DFT results

Crystal; Symmetry; Case; Functional; Remark; Result; experimental value
CuRh; P4mm, No. 99; -; BLYP; -; enthalpy of formation 0.1 eV per atom; -
AlMo4Nb; P-3m1, No. 164; -; DFT (PBEsol); -; incompressibility 225 GPa; -
Si3W2Zn; P4mm, No. 99; -; PET-OMat-S (machine-learned potential); -; "VRH shear modulus G 96.44 GPa; Young's modulus (Voigt–Reuss–Hill average) 245.5 GPa; elastic stiffness coefficient c11 251.4 GPa; elastic stiffness coefficient c12 187.0 GPa; elastic stiffness coefficient c13 110.2 GPa; elastic stiffness coefficient c33 305.4 GPa"; -
AgI4Rb2Tl; P2/m, No. 10; -; DFT (PBEsol); -; incompressibility 14 GPa; -
MgCd6Se5Te2; R3m; -; DFT (r2SCAN); -; enthalpy of formation -0.8 eV per atom; -
CaScZn4; Pmmm, No. 47; biaxial ε∥ = -1%, (001) plane; hybrid DFT (HSE06); without LO-TO splitting; top zone-centre optical mode 232 cm-1; -
Br4InNa2Tl; P2/m, No. 10; -; LAK; -; directional harmonic mean hole mass ⟨1/mh*⟩⁻¹ 0.941 m_e; -
PbTi5; Cmmm, No. 65; -; DFT (LDA); -; N(E) within ~0.2 eV of EF 1.304 states/eV per atom; -
PdRuTi4; P4/mmm, No. 123; -; PET-OMat-S (machine-learned potential); -; "VRH shear modulus G 64.68 GPa; Young's modulus (Voigt–Reuss–Hill average) 169.1 GPa; elastic stiffness coefficient c11 242.7 GPa; elastic stiffness coefficient c12 103.6 GPa; elastic stiffness coefficient c13 110.1 GPa; elastic stiffness coefficient c33 188.9 GPa"; -
ordered In0.5Ga0.5As0.25P0.5Sb0.25; P2, No. 3; biaxial ε∥ = +1%, (100) plane; hybrid DFT (HSE06); -; calculated band gap 0.5 eV; -
ordered Ga0.25Al0.75N; P-43m, No. 215; biaxial ε∥ = +1.5%, (111) plane; hybrid DFT (HSE06); -; calculated direct band gap 4.502 eV; Ga0.25Al0.75N (alloy, wurtzite, P63mc): band gap 5.25 eV (film, 300 K, deep-UV photoluminescence)
Mn3MoNb3Ta3W2; Imm2, No. 44; -; DFT (PBEsol); -; enthalpy of formation -0.1 eV per atom; -
Ga3AlB3N7; R3m; -; TASK; -; directional harmonic mean hole mass ⟨1/mh*⟩⁻¹ 0.677 m_e; -
CrInO2; R-3m, No. 166; -; DFT (r2SCAN); -; "N(E) within ~0.4 eV of EF 0.074 states/eV per atom; DOS spin polarization near EF 10.08 %; highest spin magnetic moment among all atomic sites 2.601 μB"; -
A15 InNb3; -; under 6 GPa pressure; r2SCAN+SOC; -; volume 18 A^3/atom; InNb3 (Pm-3n) at ambient pressure: volume 18.64 Å³/atom (diffraction)
AsBeLi; P63/mmc, No. 194; -; revTPSS; -; calculated band gap 0.0 eV; -
ordered Hf0.75Ti0.25Zn; Im-3m, No. 229; -; DFT (r2SCAN); -; "N(E) within ~0.4 eV of EF 0.465 states/eV per atom; highest zone-center phonon frequency of the computed cell 253.0 cm-1"; -
CaSr4; R-3m; -; PET-OMAD-S (machine-learned potential); -; enthalpy of formation 0.0 eV per atom; -
CdInAlSe3Te; P1; -; optB86b-vdW; doubtful: it includes the strain energy of another functional's geometry; enthalpy of formation -0.6 eV per atom; -
Pd2In3; P-3m1; -; HSE03; -; volume 20 A^3/atom; -
ordered MgAl1.5Ga0.5O4; Cm, No. 8; -; DFT (r2SCAN); -; calculated direct band gap 5.239 eV; -
TiOs2Ge; Fm-3m; -; DFT (PBEsol); without LO-TO splitting; top zone-centre optical mode 254 cm-1; -
NaVCl6; R-3; -; DFT (LDA); doubtful: it relaxed to a cell whose proportions differ from the given one's by over 8%; me* 1.46 m_e; -
LiMgNaTe2; I-4m2, No. 119; -; GW (G0W0@HSE06); -; calculated band gap 3.2 eV; -
CdTe; P63/mmc; -; mTASK; -; calculated band gap 0.0 eV; CdTe (F-43m): band gap 1.45 eV (298 K)
AgAlZr; P-6m2, No. 187; -1.5% uniaxial strain parallel to [0001]; hybrid DFT (HSE06); -; volume 19 A^3/atom; -
Si5Sn; I-4m2, No. 119; +1.2% uniaxial strain parallel to [110]; r2SCANh; -; calculated direct band gap 0.909 eV; -
high-pressure delta-divanadium pentoxide; -; -; evGW0@PBEsol; -; calculated direct band gap 3.338 eV; V2O5 (Pmmn): smallest direct gap 2.3 eV (powder, diffuse reflectance)
Hg2SnSiBi4; I-4; -; DFT (r2SCAN); -; "density 7.931 g/cm^3; mean distance to the closest neighbouring atom 2.789 Å; a-axis length 6.688 Å; unit-cell parameter c 12.95 Å; mean distance between the bismuth site and the 4 closest atoms 2.869 Å"; -
SeTe5Zr3; P3m1, No. 156; -; rVV10; -; enthalpy of formation -0.9 eV per atom; -
ordered LiCuSe0.5Te0.5; P-6m2, No. 187; -; DFT (PBEsol); -; "VRH shear modulus G 15.47 GPa; Young's modulus (Voigt–Reuss–Hill average) 41.73 GPa; elastic stiffness coefficient c11 126.2 GPa; elastic stiffness coefficient c12 85.69 GPa; elastic stiffness coefficient c13 21.54 GPa; elastic stiffness coefficient c33 33.10 GPa"; -
AgPdSi2Sr; I-4m2, No. 119; -; SevenNet-l3i5 (machine-learned potential); -; "elastic stiffness coefficient c44 39.45 GPa; Poisson's ratio (Voigt–Reuss–Hill average) 0.330; longitudinal sound velocity vl (polycrystalline) 4.529 km s⁻¹; transverse acoustic velocity vT in polycrystalline form 2.281 km s⁻¹; elastic-constant Debye temperature TD 282.8 K"; -